Relaxed structures from a DFT study of Pd on Cd's site in CdSe (P63mc)

They can include metastable forms and reference structures, such as a clean host or a free molecule. Learned potentials proposed many of the starting structures, and made any amorphous part.

A periodic cell (Cd23PdSe24, atomic moments summing to 1.6 μB), relaxed in r2SCAN+rVV10:
48
Lattice="8.6326 0 -7.0431 -4.3163 7.476 -7.0431 4.3163 7.476 7.0431" pbc="T T T"
Cd 4.33 4.991 -10.57
Cd 6.405 8.764 -10.624
Se 6.445 8.737 -7.962
Se 4.307 4.976 -7.918
Se 2.139 8.726 -7.916
Cd 4.398 2.48 -7.04
Cd 2.151 6.22 -7.034
Cd 6.452 6.251 -7.044
Cd 8.626 9.934 -7.033
Cd 4.302 9.978 -7.028
Se 8.579 2.576 -4.517
Se 4.316 2.499 -4.391
Se -2.134 6.238 -4.377
Se 2.122 6.222 -4.379
Se 6.455 6.263 -4.393
Se -0.022 9.962 -4.425
Se 4.31 9.976 -4.384
Se 8.663 9.959 -4.377
Se 6.494 13.73 -4.405
Cd 6.488 1.273 -3.521
Cd 4.306 4.999 -3.527
Cd 8.615 5.019 -3.508
Cd 2.137 8.723 -3.53
Cd 6.481 8.746 -3.504
Cd -0.004 12.446 -3.522
Cd 4.33 12.483 -3.54
Cd -0.007 4.961 -3.424
Se 2.078 1.178 -0.898
Se 4.281 4.963 -0.877
Se 8.651 5.008 -0.864
Se 2.152 8.681 -0.876
Se 6.527 8.716 -0.859
Se 0.003 12.424 -0.872
Se 4.328 12.437 -0.893
Se -0.062 4.874 -0.756
Se 10.969 8.807 -0.809
Cd 4.235 2.449 -0.038
Pd 0.104 2.479 0.019
Cd 2.114 6.192 0.026
Cd 6.449 6.209 -0.016
Cd 10.83 6.267 -0.014
Cd 4.329 9.943 -0.025
Cd 2.172 13.659 0.008
Se 6.467 6.213 2.629
Se 4.339 9.987 2.624
Se 2.16 6.256 2.678
Cd 6.479 8.701 3.504
Cd 2.215 8.747 3.569

A periodic cell (Cd23PdSe24, charge +2), relaxed in r2SCAN+rVV10:
48
Lattice="8.6326 0 -7.0431 -4.3163 7.476 -7.0431 4.3163 7.476 7.0431" pbc="T T T"
Se 6.441 8.756 -7.977
Se 4.32 4.973 -7.916
Se 2.131 8.741 -7.936
Cd 6.531 13.677 -7.058
Cd 4.425 2.489 -7.024
Cd 2.16 6.228 -7.031
Cd 6.423 6.288 -7.024
Cd 8.638 9.932 -7.031
Cd 4.301 9.991 -7.01
Se 8.6 2.612 -4.6
Se 4.304 2.485 -4.375
Se -2.142 6.217 -4.367
Se 2.103 6.213 -4.369
Se 6.431 6.266 -4.389
Se -0.017 9.952 -4.437
Se 4.305 9.972 -4.382
Se 8.649 9.951 -4.371
Se 6.491 13.729 -4.42
Cd -2.189 8.735 -3.588
Cd 6.474 1.261 -3.536
Cd 4.289 4.998 -3.532
Cd 8.6 5.051 -3.52
Cd 2.144 8.712 -3.524
Cd 6.469 8.747 -3.497
Cd 0.006 12.431 -3.526
Cd 4.322 12.475 -3.535
Cd 8.628 12.461 -3.526
Cd -0.011 4.935 -3.426
Se 4.281 4.974 -0.884
Se 8.645 5.011 -0.885
Se 2.167 8.687 -0.876
Se 6.562 8.715 -0.857
Se 0.024 12.41 -0.88
Se 4.335 12.453 -0.891
Se 1.964 1.22 -0.839
Se 11.049 8.781 -0.825
Se -0.052 4.86 -0.696
Pd 0.046 2.514 0.007
Cd 4.241 2.485 -0.032
Cd 6.456 6.217 -0.004
Cd 4.357 9.95 -0.042
Cd 2.174 13.642 0.011
Cd 2.159 6.227 0.057
Se 6.467 6.207 2.635
Se 4.343 9.977 2.619
Se 2.167 6.242 2.693
Cd 2.208 8.746 3.507
Cd 6.455 8.682 3.516

A periodic cell (Cd23PdSe24, charge +2, atomic moments summing to 1.5 μB), relaxed in r2SCAN+rVV10 with forces of up to 0.11 eV/Å left:
48
Lattice="8.6326 0 -7.0431 -4.3163 7.476 -7.0431 4.3163 7.476 7.0431" pbc="T T T"
Cd 2.165 8.717 -10.563
Se 4.302 4.978 -7.919
Se 2.143 8.744 -7.925
Se 6.474 8.717 -7.925
Cd 4.357 2.508 -7.006
Pd 8.613 2.49 -7.013
Cd -2.172 6.216 -7.008
Cd 2.15 6.238 -7.028
Cd 6.455 6.222 -7.05
Cd 4.32 9.988 -7.019
Se 8.65 2.485 -4.544
Se 4.311 2.477 -4.366
Se -2.154 6.22 -4.367
Se 2.138 6.223 -4.381
Se 6.469 6.224 -4.415
Se -0.002 9.961 -4.41
Se 4.317 9.971 -4.385
Se 8.638 9.959 -4.382
Se 6.478 13.72 -4.421
Cd 2.123 1.25 -3.498
Cd -0.001 4.956 -3.499
Cd 4.311 4.99 -3.538
Cd 8.617 4.988 -3.534
Cd -2.151 8.717 -3.522
Cd 2.158 8.717 -3.519
Cd 6.476 8.72 -3.52
Cd 0.006 12.444 -3.522
Cd 4.314 12.473 -3.53
Cd 8.618 12.457 -3.523
Se 4.307 4.983 -0.89
Se 8.646 5.01 -0.891
Se 2.16 8.678 -0.877
Se 6.528 8.713 -0.878
Se 10.951 8.826 -0.854
Se 0.01 12.449 -0.88
Se 4.304 12.487 -0.887
Se 1.979 1.322 -0.8
Se -0.014 4.799 -0.819
Cd 4.336 9.969 -0.051
Cd 4.293 2.509 0
Cd 2.162 6.202 0.036
Cd 6.468 6.225 0.018
Cd 10.832 6.248 -0.014
Cd 0.017 9.953 0.015
Se 4.325 9.972 2.601
Se 2.158 6.226 2.67
Se 6.466 6.242 2.659
Cd 2.186 8.744 3.496

A periodic cell (Cd23PdSe24, charge +4), relaxed in r2SCAN+rVV10:
48
Lattice="8.6326 0 -7.0431 -4.3163 7.476 -7.0431 4.3163 7.476 7.0431" pbc="T T T"
Cd 2.123 8.701 -10.552
Se 4.303 4.99 -7.925
Se 6.495 8.707 -7.912
Se 2.161 8.766 -7.922
Cd 6.468 6.194 -7.069
Cd 4.29 2.541 -6.982
Pd 8.604 2.499 -6.995
Cd -2.181 6.254 -6.988
Cd 2.167 6.266 -7.025
Cd 4.341 9.986 -7.003
Se 8.633 2.429 -4.574
Se 2.149 6.236 -4.378
Se 6.487 6.215 -4.44
Se 0.01 9.984 -4.388
Se 4.32 9.976 -4.374
Se 8.637 9.963 -4.377
Se 6.467 13.718 -4.408
Se 4.295 2.498 -4.347
Se -2.155 6.228 -4.349
Cd 0.015 4.937 -3.578
Cd 2.106 1.283 -3.482
Cd 4.325 5.01 -3.539
Cd 8.625 4.992 -3.526
Cd -2.112 8.718 -3.499
Cd 2.165 8.726 -3.512
Cd 6.48 8.717 -3.531
Cd 0.014 12.463 -3.493
Cd 4.308 12.473 -3.5
Cd 8.609 12.458 -3.53
Se 0.055 4.729 -0.86
Se 4.333 5.027 -0.895
Se 8.634 5.002 -0.892
Se 2.152 8.691 -0.874
Se 6.51 8.716 -0.888
Se 0.007 12.491 -0.853
Se 4.302 12.523 -0.859
Se 10.919 8.866 -0.799
Se 1.998 1.448 -0.747
Cd 4.324 9.981 -0.063
Cd 4.369 2.587 0.033
Cd 10.804 6.252 0.006
Cd 0.03 9.984 0.016
Cd 2.198 6.229 0.051
Cd 6.482 6.247 0.057
Se 4.296 9.946 2.6
Se 2.165 6.22 2.682
Se 6.471 6.262 2.696
Cd 2.159 8.731 3.517

A periodic cell (Cd23PdSe24, charge -2), relaxed in r2SCAN+rVV10:
48
Lattice="8.6326 0 -7.0431 -4.3163 7.476 -7.0431 4.3163 7.476 7.0431" pbc="T T T"
Cd 4.34 5.022 -10.584
Cd 6.409 8.778 -10.555
Se 4.333 4.964 -7.931
Se 2.146 8.706 -7.911
Se 6.474 8.696 -7.898
Cd 2.168 6.203 -7.069
Cd 6.581 6.154 -7.106
Cd -2.159 6.343 -7.098
Pd 8.604 2.424 -7.028
Cd 4.308 9.947 -7.047
Se 8.644 2.479 -4.527
Se 4.343 2.494 -4.434
Se 2.185 6.232 -4.416
Se 6.522 6.219 -4.428
Se -2.141 6.27 -4.432
Se -0.006 9.979 -4.408
Se 4.329 9.976 -4.39
Se 8.644 9.995 -4.422
Se 6.481 13.733 -4.412
Cd 6.557 1.305 -3.53
Cd 8.669 4.884 -3.537
Cd -0.003 5.02 -3.471
Cd 4.359 4.981 -3.536
Cd 2.149 8.731 -3.535
Cd 6.503 8.705 -3.545
Cd 10.787 8.713 -3.465
Cd 4.335 12.484 -3.521
Cd 2.198 1.278 -3.449
Se 0.004 4.784 -0.875
Se 4.293 4.978 -0.881
Se 8.62 4.964 -0.874
Se 2.14 8.716 -0.887
Se 6.437 8.712 -0.895
Se 10.862 8.773 -0.863
Se 4.298 12.447 -0.873
Se -0.011 12.496 -0.887
Se 2.041 1.341 -0.848
Cd 2.043 6.176 -0.068
Cd 8.666 9.899 -0.059
Cd 4.249 2.442 -0.042
Cd 6.458 6.212 -0.012
Cd 10.754 6.312 -0.044
Cd -0.013 9.997 -0.033
Cd 4.29 9.956 0.033
Se 2.148 6.241 2.603
Se 6.486 6.256 2.64
Se 4.325 9.979 2.658
Cd 4.308 5.007 3.5

A periodic cell (Cd23PdSe24, charge -1, atomic moments summing to 0.8 μB), relaxed in r2SCAN+rVV10 with forces of up to 0.14 eV/Å left:
48
Lattice="8.6326 0 -7.0431 -4.3163 7.476 -7.0431 4.3163 7.476 7.0431" pbc="T T T"
Cd 4.335 5.031 -10.564
Se 4.292 4.986 -7.911
Se 2.134 8.73 -7.94
Se 6.462 8.7 -7.879
Cd 6.505 6.183 -7.052
Cd -2.135 6.272 -7.075
Cd 2.138 6.236 -7.032
Cd 4.294 9.973 -7.048
Pd 8.445 2.379 -6.858
Se 4.336 2.472 -4.403
Se 8.766 2.57 -4.384
Se -2.121 6.236 -4.404
Se 2.139 6.218 -4.376
Se 6.483 6.227 -4.387
Se 0.04 9.967 -4.411
Se 4.332 9.987 -4.391
Se 8.635 10.012 -4.422
Se 6.507 13.77 -4.427
Cd 6.59 1.335 -3.567
Cd 4.351 12.505 -3.555
Cd 4.321 4.97 -3.524
Cd 8.657 5.01 -3.46
Cd -2.114 8.725 -3.483
Cd 2.183 8.719 -3.505
Cd 6.501 8.725 -3.54
Cd 2.178 1.252 -3.403
Cd -0.017 4.961 -3.414
Se 10.846 8.789 -0.987
Se 4.275 4.946 -0.869
Se 2.148 8.657 -0.858
Se 6.491 8.713 -0.89
Se 4.316 12.442 -0.902
Se 0.009 12.464 -0.89
Se 1.965 1.285 -0.787
Se -0.089 4.756 -0.791
Se 8.641 5.019 -0.816
Cd 4.212 2.408 -0.036
Cd 2.03 6.114 -0.035
Cd 6.425 6.219 -0.006
Cd 10.828 6.331 -0.049
Cd 4.317 9.945 -0.021
Cd 8.685 9.942 -0.025
Cd 0 9.971 -0.027
Se 2.166 6.239 2.619
Se 6.484 6.26 2.643
Se 4.374 9.983 2.615
Cd 2.185 8.749 3.435
Cd 4.327 4.989 3.5

A periodic cell (Cd23PdSe24, charge +1, atomic moments summing to 0.8 μB), relaxed in r2SCAN+rVV10 with forces of up to 0.13 eV/Å left:
48
Lattice="8.6326 0 -7.0431 -4.3163 7.476 -7.0431 4.3163 7.476 7.0431" pbc="T T T"
Se 2.133 8.741 -7.958
Se 6.42 8.769 -7.975
Se 4.262 4.974 -7.916
Cd 4.403 2.498 -7.017
Cd 2.119 6.24 -7.023
Cd 6.335 6.321 -7.016
Cd 8.621 9.92 -7.038
Cd 4.284 10.016 -7.026
Se 8.675 2.552 -4.634
Se 4.306 2.47 -4.365
Se -2.152 6.205 -4.352
Se 2.097 6.215 -4.366
Se 6.435 6.242 -4.38
Se 0.007 9.949 -4.423
Se 4.314 9.973 -4.39
Se 8.639 9.958 -4.385
Se 6.487 13.744 -4.442
Cd 6.526 1.282 -3.57
Cd 8.61 4.989 -3.552
Cd -2.175 8.729 -3.583
Cd 4.327 12.483 -3.556
Cd 4.281 4.985 -3.531
Cd 2.161 8.712 -3.508
Cd 6.473 8.731 -3.502
Cd 0.008 12.434 -3.532
Cd 8.609 12.462 -3.525
Cd -0.024 4.945 -3.412
Se 4.252 4.942 -0.877
Se 8.65 5.033 -0.903
Se 2.158 8.658 -0.858
Se 6.562 8.696 -0.86
Se 11.026 8.856 -0.858
Se -0.005 12.406 -0.887
Se 4.335 12.414 -0.908
Se 2.014 1.11 -0.787
Se -0.169 4.927 -0.722
Pd 0.116 2.556 -0.103
Cd 4.239 2.441 -0.019
Cd 6.434 6.192 -0.016
Cd 10.847 6.275 -0.045
Cd 4.36 9.92 -0.034
Cd 2.176 13.551 0.048
Cd 2.107 6.175 0.051
Se 6.466 6.221 2.63
Se 4.355 9.983 2.623
Se 2.16 6.246 2.69
Cd 2.201 8.761 3.498
Cd 6.45 8.684 3.568

A periodic cell (Cd23PdSe24, charge +1, atomic moments summing to 2.3 μB), relaxed in r2SCAN+rVV10 with forces of up to 0.11 eV/Å left:
48
Lattice="8.6326 0 -7.0431 -4.3163 7.476 -7.0431 4.3163 7.476 7.0431" pbc="T T T"
Se 4.305 4.976 -7.918
Se 2.152 8.735 -7.932
Se 6.476 8.706 -7.931
Cd 6.476 6.2 -7.06
Cd 4.334 2.495 -7.012
Pd 8.611 2.486 -7.02
Cd -2.177 6.246 -7.017
Cd 2.15 6.236 -7.037
Cd 4.32 9.973 -7.022
Se 8.638 2.478 -4.54
Se 4.304 2.483 -4.366
Se -2.15 6.222 -4.369
Se 2.145 6.228 -4.387
Se 6.477 6.225 -4.419
Se 0.004 9.966 -4.406
Se 4.321 9.971 -4.385
Se 8.645 9.958 -4.387
Se 6.477 13.711 -4.417
Cd 6.482 1.246 -3.535
Cd 2.128 1.255 -3.487
Cd 0.007 4.959 -3.5
Cd 4.316 4.993 -3.533
Cd 8.628 4.978 -3.544
Cd -2.153 8.725 -3.533
Cd 2.16 8.722 -3.517
Cd 6.483 8.72 -3.524
Cd 0.009 12.451 -3.517
Cd 4.319 12.475 -3.527
Cd 8.623 12.457 -3.523
Se 4.319 4.989 -0.885
Se 8.638 4.986 -0.896
Se 2.154 8.688 -0.873
Se 6.5 8.718 -0.878
Se 0.006 12.457 -0.871
Se 4.298 12.488 -0.879
Se 2.017 1.34 -0.8
Se 0.019 4.817 -0.825
Se 10.895 8.797 -0.829
Cd 4.303 2.505 -0.005
Cd 2.16 6.203 0.029
Cd 6.473 6.228 0.013
Cd 10.805 6.247 -0.019
Cd 0.006 9.958 0.007
Cd 4.32 9.971 -0.037
Se 4.318 9.968 2.617
Se 2.162 6.232 2.669
Se 6.471 6.245 2.662
Cd 2.182 8.738 3.532

A periodic cell (Cd23PdSe24, charge +3, atomic moments summing to 0.8 μB), relaxed in r2SCAN+rVV10:
48
Lattice="8.6326 0 -7.0431 -4.3163 7.476 -7.0431 4.3163 7.476 7.0431" pbc="T T T"
Se 4.309 4.99 -7.916
Se 6.473 8.736 -7.936
Se 2.154 8.76 -7.926
Cd 6.464 6.234 -7.063
Cd 4.338 2.523 -6.999
Pd 8.614 2.506 -7.006
Cd -2.159 6.235 -6.996
Cd 2.162 6.256 -7.024
Cd 4.327 9.994 -7
Se 8.631 2.513 -4.573
Se 4.301 2.497 -4.356
Se 2.135 6.23 -4.37
Se 6.469 6.242 -4.424
Se 0.005 9.975 -4.406
Se 4.318 9.981 -4.372
Se 8.641 9.966 -4.371
Se 6.474 13.728 -4.411
Se -2.149 6.228 -4.346
Cd 6.46 1.246 -3.52
Cd 2.125 1.256 -3.491
Cd 0.007 4.944 -3.508
Cd 4.319 5.011 -3.533
Cd 8.614 5.012 -3.526
Cd -2.14 8.732 -3.534
Cd 2.162 8.723 -3.513
Cd 6.478 8.727 -3.517
Cd 0.014 12.452 -3.499
Cd 4.314 12.477 -3.506
Cd 8.614 12.467 -3.522
Se 4.316 5.004 -0.885
Se 8.641 5.012 -0.888
Se 2.159 8.696 -0.87
Se 6.526 8.717 -0.873
Se 0.017 12.467 -0.856
Se 4.315 12.496 -0.863
Se 1.984 1.343 -0.782
Se 0.013 4.804 -0.784
Se 10.952 8.833 -0.814
Cd 4.31 2.536 0.005
Cd 6.474 6.239 0.04
Cd 10.822 6.244 -0.005
Cd 0.02 9.971 0.018
Cd 4.338 9.974 -0.047
Cd 2.183 6.231 0.05
Se 4.318 9.964 2.618
Se 2.167 6.231 2.686
Se 6.471 6.245 2.679
Cd 2.177 8.738 3.513

A periodic cell (Cd23PdSe24, charge -1, atomic moments summing to 0.8 μB), relaxed in r2SCAN+rVV10:
48
Lattice="8.6326 0 -7.0431 -4.3163 7.476 -7.0431 4.3163 7.476 7.0431" pbc="T T T"
Cd 4.328 5.02 -10.565
Cd 6.476 8.739 -10.528
Se 4.292 4.981 -7.912
Se 2.135 8.735 -7.927
Se 6.457 8.72 -7.879
Cd -2.132 6.238 -7.065
Pd 8.573 2.449 -6.958
Cd 2.14 6.236 -7.038
Cd 6.479 6.212 -7.044
Cd 4.293 9.99 -7.042
Se 4.336 2.47 -4.406
Se 8.728 2.552 -4.423
Se -2.138 6.244 -4.402
Se 2.143 6.218 -4.383
Se 6.483 6.222 -4.381
Se 0.018 9.962 -4.404
Se 4.324 9.979 -4.386
Se 8.631 9.998 -4.409
Se 6.498 13.761 -4.417
Cd 6.579 1.324 -3.551
Cd 4.32 4.965 -3.524
Cd 8.652 4.976 -3.467
Cd 2.167 8.717 -3.509
Cd 6.489 8.717 -3.527
Cd 4.343 12.494 -3.548
Cd 2.175 1.246 -3.435
Cd -0.022 4.973 -3.441
Se 10.905 8.815 -0.95
Se 4.269 4.948 -0.868
Se 2.152 8.664 -0.859
Se 6.507 8.71 -0.879
Se 4.324 12.428 -0.896
Se 0.002 12.458 -0.883
Se 2.005 1.241 -0.817
Se -0.105 4.82 -0.82
Se 8.65 5.031 -0.82
Cd 4.214 2.416 -0.026
Cd 2.032 6.129 -0.028
Cd 6.426 6.211 -0.006
Cd 10.833 6.345 -0.039
Cd 4.328 9.933 -0.008
Cd 8.711 9.937 -0.026
Cd 0.004 9.966 -0.015
Se 2.156 6.235 2.627
Se 6.477 6.245 2.642
Se 4.357 9.978 2.625
Cd 4.317 4.985 3.508
Cd 2.174 8.737 3.473

A periodic cell (Cd47PdSe48, charge +2), relaxed in r2SCAN+rVV10:
96
Lattice="0 0 14.0861 12.9489 7.476 0 0 14.9521 0" pbc="T T T"
Cd 6.537 6.262 0.039
Cd 0.012 9.983 0.025
Cd 10.875 13.603 0.003
Cd 6.498 13.695 0.015
Cd 8.666 17.408 0
Pd 0.074 2.466 0.083
Cd 8.641 9.998 0.073
Cd 10.836 21.135 0.076
Se 12.736 9.926 2.507
Se 4.247 2.501 2.609
Se 2.123 6.215 2.631
Se 4.254 9.985 2.641
Se 2.11 13.746 2.61
Se 10.765 13.698 2.64
Se 8.599 17.425 2.644
Se 6.465 6.244 2.677
Se 8.54 9.988 2.699
Se 6.458 13.7 2.654
Se 12.914 17.459 2.666
Se 10.758 21.139 2.701
Cd 2.066 1.283 3.46
Cd 4.299 4.993 3.512
Cd 2.112 8.72 3.53
Cd 4.273 12.488 3.505
Cd 12.915 12.457 3.496
Cd 6.418 16.199 3.495
Cd 10.764 16.199 3.542
Cd 6.382 8.735 3.573
Cd 10.626 8.662 3.573
Cd 8.613 12.477 3.582
Cd 8.589 19.898 3.572
Cd 12.947 19.944 3.572
Se 2.127 1.274 6.105
Se 0.001 4.965 6.133
Se 6.472 16.201 6.143
Se 4.325 5.003 6.153
Se 2.152 8.72 6.173
Se 6.463 8.742 6.215
Se 10.763 8.714 6.197
Se 4.298 12.471 6.154
Se 8.638 12.454 6.223
Se 10.786 16.181 6.186
Se 8.64 19.926 6.214
Se 12.942 19.945 6.213
Cd 4.315 2.503 6.979
Cd 2.159 6.224 7.027
Cd 12.923 9.963 7.028
Cd 2.159 13.736 7.032
Cd 6.458 13.714 7.03
Cd 12.943 17.437 7.049
Cd 6.483 6.24 7.056
Cd 10.784 6.234 7.105
Cd 4.294 9.989 7.065
Cd 8.624 9.966 7.116
Cd 10.808 13.696 7.072
Cd 8.626 17.426 7.069
Se 4.375 17.463 9.637
Se 0.013 2.49 9.675
Se 2.185 6.246 9.68
Se 6.519 6.251 9.701
Se 0.016 9.981 9.697
Se 4.341 9.99 9.714
Se 2.183 13.733 9.692
Se 6.505 13.703 9.682
Se 10.849 13.69 9.731
Se 8.673 17.445 9.716
Se 10.808 6.295 9.766
Se 8.709 9.938 9.776
Cd 2.213 1.292 10.463
Cd 4.355 5.001 10.518
Cd 0.014 12.474 10.547
Cd 0.07 4.965 10.56
Cd 2.176 8.744 10.564
Cd 6.495 8.738 10.585
Cd 4.342 12.485 10.578
Cd 8.656 12.456 10.554
Cd 6.507 16.191 10.552
Cd 10.827 16.192 10.59
Cd 8.659 19.938 10.585
Cd 10.879 8.758 10.739
Se 2.061 1.437 13.148
Se 0.113 4.764 13.248
Se 4.392 5.027 13.173
Se 2.153 8.703 13.214
Se 6.507 8.758 13.237
Se 0.032 12.476 13.201
Se 4.284 12.527 13.227
Se 8.669 12.456 13.209
Se 10.841 16.122 13.24
Se 6.471 16.191 13.204
Se 8.682 19.937 13.236
Se 10.966 8.796 13.447
Cd 4.356 2.559 14.058
Cd 2.234 6.213 14.079
Cd 4.304 10.001 14.081
Cd 2.124 13.843 14.051

A periodic cell (Cd47PdSe48, atomic moments summing to 1.6 μB), relaxed in r2SCAN+rVV10:
96
Lattice="0 0 14.0861 12.9489 7.476 0 0 14.9521 0" pbc="T T T"
Cd 2.124 6.158 0.001
Cd 6.492 6.226 0.016
Cd 4.339 9.937 0
Cd 0.013 9.959 0.018
Cd 8.735 9.966 0.018
Cd 10.825 13.638 0.026
Cd 6.471 13.705 0
Cd 8.67 17.454 0.001
Pd 0.194 2.397 0.138
Se 4.266 2.497 2.604
Se 2.14 6.242 2.649
Se 10.78 6.258 2.645
Se 4.294 9.99 2.647
Se 12.813 10.063 2.619
Se 6.472 13.718 2.646
Se 2.137 13.761 2.605
Se 8.61 17.472 2.648
Se 6.457 6.243 2.662
Se 8.594 9.985 2.662
Se 10.76 13.746 2.667
Se 12.938 17.459 2.664
Cd 2.045 1.321 3.445
Cd 4.294 4.981 3.511
Cd 8.627 5.01 3.532
Cd 2.149 8.731 3.537
Cd 6.44 8.736 3.543
Cd 0 12.489 3.501
Cd 4.29 12.498 3.493
Cd 6.438 16.218 3.491
Cd 10.765 16.238 3.548
Cd 10.735 8.735 3.557
Cd 8.625 12.47 3.555
Cd 12.919 12.525 3.558
Se 2.149 1.258 6.106
Se 4.322 12.46 6.143
Se 6.483 16.206 6.142
Se 0.001 5.009 6.194
Se 4.313 5.003 6.16
Se 8.64 4.995 6.182
Se 2.164 8.723 6.186
Se 6.481 8.732 6.191
Se 10.782 8.721 6.194
Se 8.639 12.462 6.203
Se 10.788 16.201 6.196
Se 12.935 19.936 6.152
Cd 0.003 2.503 7.014
Cd 4.314 2.496 6.99
Cd 2.155 13.714 6.981
Cd 6.468 13.719 7.038
Cd 2.162 6.234 7.082
Cd 6.477 6.233 7.054
Cd 10.798 6.236 7.079
Cd 0.006 9.974 7.057
Cd 4.319 9.978 7.062
Cd 8.639 9.971 7.092
Cd 10.793 13.713 7.094
Cd 8.627 17.455 7.061
Se 0.039 2.482 9.648
Se 2.173 13.662 9.633
Se 4.365 17.456 9.638
Se 2.139 6.218 9.731
Se 6.484 6.226 9.703
Se 10.798 6.257 9.727
Se 8.682 9.95 9.742
Se 0.011 9.963 9.704
Se 4.338 9.953 9.712
Se 6.488 13.704 9.689
Se 10.835 13.679 9.743
Se 8.656 17.444 9.711
Cd 2.216 16.164 10.438
Cd 4.316 4.982 10.566
Cd 2.17 8.72 10.59
Cd 6.503 8.716 10.592
Cd 10.871 8.744 10.642
Cd 0.006 12.462 10.563
Cd 4.33 12.455 10.57
Cd 8.644 12.458 10.576
Cd 6.49 16.195 10.576
Cd 10.807 16.184 10.59
Cd 8.643 19.939 10.589
Cd 0.023 4.917 10.662
Se 2.12 1.269 13.073
Se 4.332 4.986 13.213
Se 8.685 5.017 13.236
Se 2.163 8.672 13.238
Se 6.543 8.729 13.24
Se 4.31 12.449 13.216
Se 0.008 12.45 13.209
Se 8.636 12.457 13.223
Se 10.819 16.148 13.239
Se 6.487 16.211 13.222
Se 0.001 4.756 13.317
Se 11.014 8.844 13.3
Cd 4.276 2.473 14.036
Cd 2.152 13.751 14.037
Cd 10.847 6.31 14.084

A periodic cell (Cd47PdSe48, charge +2), relaxed in r2SCAN+rVV10 with forces of up to 0.12 eV/Å left:
96
Lattice="0 0 14.0861 12.9489 7.476 0 0 14.9521 0" pbc="T T T"
Cd 2.227 6.206 0.011
Cd 6.518 6.254 0.04
Cd 0.025 9.978 0.031
Cd 4.32 9.998 0.009
Cd 10.88 13.609 0.004
Cd 6.503 13.713 0.022
Cd 8.665 17.422 0.003
Pd 0.113 2.439 0.132
Cd 8.661 10.008 0.064
Cd 10.841 21.164 0.067
Se 4.251 2.491 2.608
Se 2.126 6.209 2.639
Se 4.262 9.979 2.648
Se 12.725 9.978 2.566
Se 2.112 13.748 2.609
Se 10.758 13.701 2.636
Se 8.597 17.428 2.644
Se 6.456 6.236 2.672
Se 10.758 6.21 2.69
Se 8.554 9.982 2.687
Se 6.46 13.695 2.66
Se 12.917 17.457 2.668
Cd 2.061 1.289 3.457
Cd 4.296 4.977 3.519
Cd 2.116 8.711 3.536
Cd 4.275 12.481 3.515
Cd 12.903 12.487 3.527
Cd 6.421 16.193 3.512
Cd 10.759 16.198 3.543
Cd 6.397 8.724 3.567
Cd 10.644 8.681 3.586
Cd 8.614 12.468 3.579
Cd 8.589 19.904 3.561
Cd 12.942 19.946 3.561
Se 2.123 1.27 6.101
Se 4.324 5.001 6.158
Se 2.153 8.72 6.178
Se 6.47 8.742 6.208
Se 10.766 8.715 6.203
Se 4.297 12.471 6.16
Se 8.64 12.456 6.219
Se 12.945 12.451 6.154
Se 6.467 16.202 6.155
Se 10.785 16.183 6.186
Se 8.642 19.933 6.201
Se 12.942 19.948 6.201
Cd 4.3 2.502 6.988
Cd 2.156 6.221 7.026
Cd 12.924 9.964 7.025
Cd 2.154 13.735 7.033
Cd 6.459 13.711 7.03
Cd 12.942 17.442 7.046
Cd 6.482 6.241 7.052
Cd 10.788 6.233 7.099
Cd 4.301 9.983 7.062
Cd 8.629 9.968 7.112
Cd 10.804 13.697 7.079
Cd 8.624 17.435 7.059
Se 4.374 17.468 9.636
Se 0.009 2.487 9.665
Se 2.174 6.241 9.686
Se 6.515 6.25 9.699
Se 0.017 9.984 9.697
Se 4.345 9.989 9.716
Se 2.181 13.72 9.686
Se 6.501 13.706 9.684
Se 10.851 13.691 9.741
Se 8.672 17.448 9.713
Se 10.805 6.286 9.757
Se 8.702 9.948 9.771
Cd 2.216 1.281 10.436
Cd 4.35 5.003 10.515
Cd 0.013 12.475 10.544
Cd 6.506 16.197 10.548
Cd 0.063 4.95 10.569
Cd 2.18 8.74 10.553
Cd 6.5 8.734 10.584
Cd 4.343 12.483 10.581
Cd 8.653 12.464 10.552
Cd 10.826 16.198 10.586
Cd 8.656 19.94 10.58
Cd 10.874 8.754 10.709
Se 2.039 1.415 13.083
Se 4.373 5.013 13.171
Se 2.164 8.692 13.21
Se 6.518 8.748 13.24
Se 0.02 12.473 13.202
Se 4.292 12.524 13.232
Se 8.67 12.465 13.21
Se 10.843 16.132 13.239
Se 6.461 16.212 13.202
Se 8.679 19.954 13.237
Se 0.114 4.707 13.26
Se 11 8.828 13.418
Cd 4.32 2.542 14.059
Cd 2.123 13.818 14.055
